Calculations on Cu2GaBS4 in I-4 with DFT (PBEsol) yield a theoretical density of 4.371 g/cm3, an average nearest-neighbor distance of 2.064 Å, a length of lattice vector a of 5.094 Å, a c-axis lattice parameter of 9.835 Å and a mean distance d_avg of the 4 nearest atoms from the B site of 1.938 Å.
Calculations on ordered TiSe1.5Te0.5 in P-3m1 with PBE+D3(BJ) yield a theoretical density of 5.914 g/cm3, an average nearest-neighbor distance of 2.594 Å, a length of lattice vector a of 3.528 Å, a c-axis lattice parameter of 23.98 Å and a mean distance d_avg of the 6 nearest atoms from the Ti site of 2.595 Å.
Calculations on ordered CoGa0.5Al0.5 in P4/mmm with DFT (PBE) yield a theoretical density of 7.566 g/cm3, an average nearest-neighbor distance of 2.481 Å, a length of lattice vector a of 2.870 Å, a c-axis lattice parameter of 5.719 Å and a mean distance d_avg of the 12 nearest atoms from the Co site of 2.610 Å.
Calculations on V2Se5 in I4/mmm (at 6 GPa) with DFT (PBEsol) yield a theoretical density of 5.113 g/cm3, an average nearest-neighbor distance of 2.270 Å, a minimum distance from Se to its nearest neighbors of 2.164 Å, a d_max from Se to its first coordination shell of 2.349 Å and a volume strain εV of -31.10 %.
Experimentally, MgSe (cubic) has a density of 4.2 g/cm³. Calculations on zinc-blende MgSe in F-43m with DFT (PBEsol) yield a theoretical density of 3.279 g/cm3, an average nearest-neighbor distance of 2.570 Å, a length of lattice vector a of 5.936 Å and a minimum nearest-neighbour distance for Mg of 2.570 Å.
Calculations on ordered Ga0.5Al0.5 in R-3m with DFT (PBEsol) yield a theoretical density of 4.802 g/cm3, an average nearest-neighbor distance of 2.810 Å, a length of lattice vector a of 2.934 Å, a c-axis lattice parameter of 13.45 Å and a mean distance d_avg of the 12 nearest atoms from the Ga site of 2.872 Å.
Measurements on CuPt (R-3m) find a = 2.7, c = 12.9 Å (L1_1 (rhombohedral, ordered)). Measurements on CuPt (hongshiite, R-3m) find a density of 15.63 g/cm³. With DFT (PBEsol), we obtain for L11 CuPt in R-3m a theoretical density of 16.02 g/cm3, an average nearest-neighbor distance of 2.631 Å, a length of lattice vector a of 2.704 Å, a c-axis lattice parameter of 12.71 Å and a mean distance d_avg of the 12 nearest atoms from the Cu site of 2.667 Å.
As measured, NaMgSb (P4/nmm) has a = 4.653, c = 7.64 Å (diffraction). With DFT (PBE), we obtain for NaMgSb in P4/nmm a theoretical density of 3.361 g/cm3, an average nearest-neighbor distance of 3.010 Å, a length of lattice vector a of 4.657 Å, a c-axis lattice parameter of 7.703 Å and a mean distance d_avg of the 9 nearest atoms from the Na site of 3.486 Å.
In the lab, LaOCl (P4/nmm) shows a density of 5.41 g/cm³ and a = 4.121, c = 6.88 Å (301 K, X-ray powder diffraction). Calculations on tetragonal lanthanum oxide chloride in P4/nmm with DFT (PBE) yield a theoretical density of 5.307 g/cm3, an average nearest-neighbor distance of 2.661 Å, a length of lattice vector a of 4.129 Å, a c-axis lattice parameter of 6.986 Å and a mean distance d_avg of the 4 nearest atoms from the La site of 2.394 Å.
With DFT (PBE), we obtain for In2NSb in P-4m2 a theoretical density of 6.121 g/cm3, an average nearest-neighbor distance of 2.412 Å, a length of lattice vector a of 3.931 Å, a c-axis lattice parameter of 6.415 Å and a mean distance d_avg of the 4 nearest atoms from the N site of 2.259 Å.
When Pd2Ge (Fe2P type, P-62m) is measured, the density is 10.69 g/cm³ (X-ray density). Calculations on Pd2Ge in P6_3/mmc with DFT (r2SCAN) yield a theoretical density of 10.56 g/cm3, an average nearest-neighbor distance of 2.591 Å, a length of lattice vector a of 4.276 Å, a c-axis lattice parameter of 5.671 Å and a mean distance d_avg of the 3 nearest atoms from the Ge site of 2.469 Å.
With DFT (PBEsol), we obtain for ScCu2GaO4 in P-31m a theoretical density of 5.416 g/cm3, an average nearest-neighbor distance of 1.882 Å, a length of lattice vector a of 5.346 Å and a c-axis lattice parameter of 11.36 Å.
With DFT (PBE), we obtain for GaAl3P2N6 in P3m1 a theoretical density of 3.635 g/cm3, an average nearest-neighbor distance of 1.883 Å, a length of lattice vector a of 3.296 Å, a c-axis lattice parameter of 14.40 Å and a first-shell ⟨d⟩ at the P site of 1.747 Å.
In experiments on WC (Fm-3m), a = 4.266 Å (γ, cubic B1). In experiments on WC (simple hexagonal, P-6m2), the density is 15.7 g/cm³. Calculations on rock-salt tungsten monocarbide with DFT (PBEsol) yield a theoretical density of 15.81 g/cm3, an average nearest-neighbor distance of 2.175 Å, a length of lattice vector a of 4.350 Å and a minimum nearest-neighbour distance for W of 2.175 Å.
Calculations on In4TiAlAs5P in Cm with DFT (PBE) yield a theoretical density of 4.770 g/cm3, an average nearest-neighbor distance of 2.563 Å, a length of lattice vector a of 18.52 Å, a b of 4.247 Å, a c-axis lattice parameter of 8.570 Å and a β angle of the conventional unit cell of 103.9 deg.
With DFT (r2SCAN), we obtain for ordered Ga0.5In1.5O3 in R3 a theoretical density of 7.082 g/cm3, an average nearest-neighbor distance of 2.050 Å, a length of lattice vector a of 5.391 Å, a c-axis lattice parameter of 14.26 Å and a mean distance d_avg of the 6 nearest atoms from the In site of 2.194 Å.
When GaF3 (R-3c) is measured, the density is 4.47 g/cm³ (rhombohedral) and a = 5.012, c = 12.99 Å (293 K, diffraction). Calculations on α-gallium(III) fluoride with DFT (PBEsol) yield a theoretical density of 4.490 g/cm3, an average nearest-neighbor distance of 1.901 Å, a length of lattice vector a of 4.969 Å, a c-axis lattice parameter of 13.15 Å and a mean distance d_avg of the 6 nearest atoms from the Ga site of 1.901 Å.
Calculations on Sr2CrHfO6 in Fm-3m with DFT (r2SCAN) yield a theoretical density of 6.714 g/cm3, an average nearest-neighbor distance of 2.104 Å, a length of lattice vector a of 7.917 Å and a mean distance d_avg of the 6 nearest atoms from the Hf site of 2.045 Å.
When CaSi (orthorhombic, Cmcm) is measured, the density is 2.39 g/cm³ (298 K). With DFT (PBE), we obtain for CaSi (calcium monosilicide) in Fm-3m a theoretical density of 2.033 g/cm3, an average nearest-neighbor distance of 3.031 Å, a length of lattice vector a of 6.062 Å and a minimum nearest-neighbour distance for Ca of 3.031 Å.
Calculations on ScLuAl2O6 in I-42m with DFT (PBEsol) yield a theoretical density of 6.419 g/cm3, an average nearest-neighbor distance of 1.929 Å, a length of lattice vector a of 5.129 Å, a c-axis lattice parameter of 7.274 Å and a mean distance d_avg of the 12 nearest atoms from the Sc site of 2.580 Å.
Experimentally, AgCl (cerargyrite, Fm-3m) has a density of 5.6 g/cm³. With rev-vdW-DF2, we obtain for TlI-type AgCl in Cmcm a theoretical density of 5.920 g/cm3, an average nearest-neighbor distance of 2.732 Å, a length of lattice vector a of 3.737 Å, a b of 10.98 Å, a c-axis lattice parameter of 3.919 Å and a mean distance d_avg of the 5 nearest atoms from the Ag site of 2.761 Å.
Calculations on Pb2LaNbO6 in Pmm2 with rVV10 yield a theoretical density of 6.939 g/cm3, an average nearest-neighbor distance of 2.109 Å, a length of lattice vector a of 4.039 Å, a b of 8.049 Å, a c-axis lattice parameter of 5.464 Å and a mean distance d_avg of the 5 nearest atoms from the La site of 2.342 Å.
With DFT (PBE), we obtain for Mg3SSe2 in I-4m2 a theoretical density of 2.848 g/cm3, an average nearest-neighbor distance of 2.536 Å, a length of lattice vector a of 4.169 Å, a c-axis lattice parameter of 17.64 Å and a mean distance d_avg of the 4 nearest atoms from the Mg site of 2.551 Å.
Experimentally, Zr (P6/mmm) has a density of 6.59 g/cm³ (ω) and a = 5.036, c = 3.109 Å (ω, 298 K, metastable, recovered from high pressure). Calculations on ω-zirconium in P6/mmm with DFT (PBE) yield a theoretical density of 6.551 g/cm3, an average nearest-neighbor distance of 2.991 Å, a length of lattice vector a of 5.043 Å, a c-axis lattice parameter of 3.149 Å and a first-shell ⟨d⟩ at the Zr site of 3.217 Å.